First-principles data

L12 Pt3Ga (Pm-3m) by r2SCAN → cell volume per atom 15.0 Å3/atom; vs experimental value: Pt3Ga (P4/mbm): volume = 14.76 Å³/atom (diffraction)
CuAuS2F2 (P2/m, no. 10), 1 + 1 superlattice by LDA → electronic DOS in a window of about ±0.4 eV centered on the Fermi energy 0.482 states/eV per atom
wolframite-type gallium orthoniobate by LDA → conduction-band effective mass 1.04 m_e
In2Ga2PN2Sb (P-4, no. 81), 2 + 2 superlattice by MACE-MPA-0 (machine-learned potential) → E_f -0.02 eV/atom
AlGaTe2 (P4/mmm, no. 123), 1 + 1 superlattice by r2SCAN → E_f -0.23 eV/atom
CoRuNiAl (P4/nmm, no. 129), 1 + 1 superlattice by r2SCAN → electronic DOS in a window of about ±0.4 eV centered on the Fermi energy 0.855 states/eV per atom, electron spin polarization in an energy window around EF -15.76 %, highest spin magnetic moment among all atomic sites 1.430 μB
AlB2-type HfB2 (P6/mmm) by MS2 → electronic DOS in a window of about ±0.4 eV centered on the Fermi energy 0.095 states/eV per atom
Mn2SSe2, sheet, two layers, parallel, Se over Se by r2SCAN+rVV10 → electronic DOS in a window of about ±0.2 eV centered on the Fermi energy 0.264 states/eV per atom, electron spin polarization in an energy window around EF 99.99 %, highest spin magnetic moment among all atomic sites 4.017 μB, interlayer binding energy of the bilayer 0.241 J/m^2